According to Stillinger-Weber (force field), Zn₂SSe [R3m, rhombohedral] (+2.4% [0001] uniaxial strain) has a mean atomic volume of 22 A^3/atom.

According to PBEsol, CuPt-ordered Ga₂AsSb [R3m, rhombohedral] has an E_f of -0.2 eV per atom.

According to MACE-MPA-0 (machine-learned potential), B2NP [Cm] (+1.5% biaxial strain in the (001) plane) has a mean atomic volume of 9 A^3/atom.

At the PBE level, VAl₂ [P6/mmm, hexagonal] shows a mean atomic volume of 15 A^3/atom.

According to PBEsol, TiSe2 [Fm-3m] (at 2 GPa) (remark: doubtful: it includes the strain energy of another functional's geometry) has a H − H(P42/nmc) of 47.21 meV atom⁻¹.

At the PBEsol level, a 2D sheet of InGaSe₂ (uniaxially strained by +3.2% along a shortest lattice vector, transverse dimensions unchanged) shows a mean NN distance of 2.526 Å, a thickness d from the bottommost to the topmost atom of 5.228 Å, a min. Ga–1NN distance of 2.456 Å and a maximum first-shell bond length around gallium of 2.606 Å.

According to LDA, InB₃N₃As [Pmm2, orthorhombic] (pressurized to 1 GPa) has a mean atomic volume of 16 A^3/atom.

At the PET-OMat-S (machine-learned potential) level, TaWN₂ [Pmm2, orthorhombic] shows a mean atomic volume of 11 A^3/atom.

According to PBE, Ba₂PbSnO₆ [P4/mmm, tetragonal] has a mean atomic volume of 15 A^3/atom.

At the rev-vdW-DF2 level, Mn₂CoNiGe₂ [P6̄m2, hexagonal] (biaxial ε∥ = -1.5%, (0001) plane) shows a magnetic moment per atom of 0.9 μB per atom.

At the GLLB-SC level, a sheet of In3GaTe4 shows a calculated band gap of 2.1 eV.

According to PBE, RuCoPdNi [Pmmm, orthorhombic] (biaxial ε∥ = -3%, (001) plane) has an average DOS within approximately ±0.2 eV of the Fermi level of 1.390 states/eV per atom, a spin polarization near EF of -7.54 %, a maximum atom-resolved spin moment of 1.733 μ_B and a mean in-plane stress σ∥ (positive = tensile) of -10.35 GPa.

At the PBE level, Pt₂GeSi [Pmc2₁, orthorhombic] (+1.12% shear, axes [001] and [100]) shows an average DOS within approximately ±0.2 eV of the Fermi level of 0.231 states/eV per atom.

At the r2SCAN level, SnSi₅Ge₆ [C2, monoclinic] shows an E_f of 0.0 eV per atom.

At the PET-OMat-S (machine-learned potential) level, Mn₃Fe₃Sn₂ [P6̄m2, hexagonal] shows an E_f of 0.1 eV per atom.

According to SevenNet-l3i5 (machine-learned potential), In₄Bi₃Sb [P4̄3m, cubic] has an E_f of 0.0 eV per atom.

At the rSCAN level, a 2D sheet of Zr₂SnPtSe₈ shows an ionisation energy of 6.0 eV.

At the PET-OMAD-S (machine-learned potential) level, PbZnTe₂ [R3̄m, rhombohedral] shows a bulk modulus of 49 GPa.

According to HSE06, RbH [Fm3̄m, cubic] (in the unit cell of KH) has a calculated smallest direct gap of 3.726 eV.

According to LAK, B2 PtAl [Pm-3m] (remark: without LO-TO splitting) has a highest optical phonon frequency at Γ of 210 1/cm.

At the r2SCAN level, Li₁₃Ge₅ [P3̄m1, trigonal] (in the unit cell of Li₁₃Sn₅) shows a mean NN distance of 2.717 Å and an average distance from the Ge site to its first coordination shell of 3.034 Å.

At the HSE06@PBE level, MgTe₃ [P4̄2₁m, tetragonal] shows a calculated band gap of 1.0 eV.

According to PBEsol, a 2D sheet of CoTiO₂Br₂ has a mean NN distance of 2.124 Å, a thickness d from the bottommost to the topmost atom of 5.383 Å, a unit cell dimension a of 3.394 Å, a unit-cell edge length b of 3.756 Å and a ⟨d⟩ from the Co site to its 6 NNs of 2.234 Å.

At the LAK level, Sn₃Si₇ [I4̄m2, tetragonal] shows a calculated band gap of 0.0 eV.

According to r2SCAN, Y₂Zr₂O₇ [Fd3̄m, cubic] (biaxial ε∥ = -0.8%, (001) plane) has a CBM effective mass of 0.76 m_0.

At the PBE level, a 2D sheet of HfSnS₂Te₂ (uniaxial strain εyy = +3%, y in-plane and ⊥ shortest lattice vector) shows an average DOS within approximately ±0.2 eV of the Fermi level of 0.256 states/eV per atom.

At the WC level, Zn₃S₂Se [P3m1, trigonal] (ordered, space group P3m1, 17% unlike pairs) shows a mean atomic volume of 21 A^3/atom.

At the PBE level, Ca₂TaSnO₆ [P4/mmm, tetragonal] shows an average DOS within approximately ±0.2 eV of the Fermi level of 0.404 states/eV per atom.

Experimentally, unstrained Ni (Fm-3m) has a volume of 10.94 Å³/atom (diffraction). According to PET-OMat-S (machine-learned potential), hcp Ni [P6₃/mmc, hexagonal] (biaxial ε∥ = -1.5%, (0001) plane) has a mean atomic volume of 11 A^3/atom.

In experiments on unstrained Fe0.5Ni0.5 (alloy, Fm-3m), the ordered moment is 2.6 μB (for Fe, neutron diffraction and magnetometry). According to vdW-DF, NiFe [P4/nmm, tetragonal] (biaxial ε∥ = +1%, (110) plane) has an average DOS within approximately ±0.2 eV of the Fermi level of 0.879 states/eV per atom, a Fermi velocity averaged over the Fermi surface of 3.113 10⁵ m/s, a spin polarization near EF of -50.34 % and a maximum atom-resolved spin moment of 2.584 μ_B.

According to SCAN, L10 AuAg has an average DOS within approximately ±0.2 eV of the Fermi level of 0.287 states/eV per atom and a Fermi velocity averaged over the Fermi surface of 12.43 10⁵ m/s.

At the LDA level, Co₂NiCu₂ [R3m, rhombohedral] shows an average DOS within approximately ±0.2 eV of the Fermi level of 0.763 states/eV per atom, a spin polarization near EF of -54.34 % and a maximum atom-resolved spin moment of 1.650 μ_B.